Crystal; Space group; Case; Functional; Remark; Result; measured
rhombohedral Pb7SSe5Te; R3m, rhombohedral; uniaxial strain ε = +3% along [0001]; HSE06; -; calculated minimum direct band gap 0.882 eV; -
monoclinic RbLiPb2S3; Cm, monoclinic; -; HSE12s+SOC; -; "calculated minimum direct band gap 2.036 eV; harmonic average of the effective mass of holes over crystal directions 1.500 m_0"; -
WC-type ruthenium monoboride; -; uniaxial strain ε = +0.8% along [11-20]; PET-OMAD-S (machine-learned potential); -; atomic volume 9.9 Å³ per atom; -
Mn2VGa3; P4/mmm; -; r2SCAN; -; "density of states within about 0.4 eV of the Fermi energy 0.537 states/eV per atom; maximum site-projected spin moment 3.266 μB"; -
tetragonal Lu2SbO2; I4/mmm, tetragonal; -; PBEsol; -; density of states within about 0.2 eV of the Fermi energy 0.122 states/eV per atom; -
rhombohedral LaAlP2O6; R-3m, rhombohedral; 5 GPa; LC-ωPBE; -; calculated energy gap 9.65 eV; -
fcc Rn; -; R-3m starting geometry; BEEF-vdW; -; calculated minimum direct band gap 4.981 eV; -
cubic Mg2Sc6O; Fm-3m, cubic; -; r2SCAN; -; atomic volume 20.9 Å³ per atom; -
rhombohedral K5HF4; R-3m, rhombohedral; -; vdW-DF; -; calculated energy gap 3.65 eV; -
monoclinic As2Sb2S3Te3; P2/m, monoclinic; -; r2SCAN+D3(BJ); -; enthalpy of formation -0.05 eV per atom; -
monoclinic Ta5Al; C2/m, monoclinic; 6 GPa; PBEsol; -; density of states within about 0.2 eV of the Fermi energy 0.788 states/eV per atom; -
monoclinic MgZrGa6; C2/m, monoclinic; C2/m-ordered; r2SCAN; -; "density 6.426 g/cm3; mean distance to the closest neighbouring atom 2.840 Å; unit-cell edge length a 11.72 Å; lattice constant b 8.258 Å; unit-cell parameter c 9.024 Å; conventional-cell β 108.6 degrees"; -
orthorhombic Sr2PbS3; Immm, orthorhombic; -; optB88-vdW; -; electron effective mass 0.25 m_0; -
tetragonal CaCo2As2; I4/mmm, tetragonal; in the YCo2As2 lattice; PBEsol+DMFT; -; "largest long-lived d-shell local moment in the paramagnetic state 0.382 μB; maximum equal-time d-shell moment 1.397 μB; effective mass enhancement 1.686"; -
trigonal Cd5PbS5Te; P3m1, trigonal; -; M08-HX; -; calculated minimum direct band gap 3.104 eV; -
tetragonal PuPt3; P4/mmm, tetragonal; -; r2SCAN; not the ground state; magnetization M 0.00 Bohr magnetons per atom; -
tetragonal SrTaNO2; P4mm, tetragonal; -; SevenNet-l3i5 (machine-learned potential); -; min. optical phonon freq. at Γ (imag. as negative) 94.36 cm⁻¹; -
Pt2GeSn; Fdd2; -; HSE12; doubtful: it includes the strain energy of another functional's geometry; energy relative to the Pmmn ordering 9.504 meV per atom; -
tetragonal germanium tetrabromide (GeBr4); I-42m, tetragonal; 4.5 GPa; MACE-MPA-0+D3(BJ) (machine-learned potential); -; atomic volume 27.8 Å³ per atom; GeBr4 (P21/c) at ambient pressure: volume 34.68 Å³/atom (93 K, diffraction)
Nb5Ru; P4/mmm; +2% biaxial strain in the (001) plane; PBEsol; -; atomic volume 17.1 Å³ per atom; -
orthorhombic HfMoWN3; Imm2, orthorhombic; 5 GPa; r2SCAN; -; density of states within about 0.2 eV of the Fermi energy 0.482 states/eV per atom; -
Ni4Co2AuIn3; Pm; +1.5% biaxial strain in the (001) plane, other dimensions held; r2SCAN; -; calculated energy gap 0.00 eV; -
orthorhombic Hf2Ta3Al6; Cmmm, orthorhombic; -; PET-OMAD-S (machine-learned potential); -; enthalpy of formation -0.23 eV per atom; -
trigonal Mg3Cd2HgSe6; P3m1, trigonal; -; HSE06; -; calculated minimum direct band gap 1.614 eV; -
K2TaNbO6; Cm; +1% uniaxial strain along [001]; TASK; doubtful; harmonic average of the effective mass of holes over crystal directions 1.666 m_0; -
LaCoAs; I41md; -; PBEsol; -; bulk modulus K 113 GPa; -
monoclinic CsCrAs2S7; C2, monoclinic; -; PBEsol; not the ground state; electron effective mass 0.35 m_0; -
CaIrAu; Imma; -; HISS; doubtful: the k-mesh, or the interpolation on it, may be too coarse; density of states within about 0.2 eV of the Fermi energy 0.454 states/eV per atom; -
hexagonal K2AgCuTe2; P-6m2, hexagonal; -; PBEsol; -; calculated energy gap 0.39 eV; -
tetragonal MnCo2In3; P4/mmm, tetragonal; -; r2SCAN; -; bulk modulus K 78 GPa; -
hexagonal ZrCr2AlC2; P63/mmc, hexagonal; -; PBEsol; -; "density of states within about 0.4 eV of the Fermi energy 0.682 states/eV per atom; electron spin polarization in an energy window around EF 27.23 %; shear modulus (VRH average) 110.6 GPa; E_VRH 270.6 GPa; elastic stiffness constant C11 298.6 GPa; elastic stiffness constant C12 72.62 GPa"; -
cubic ErAuCu4; F-43m, cubic; -; r2SCAN; -; magnetization M 0.48 Bohr magnetons per atom; -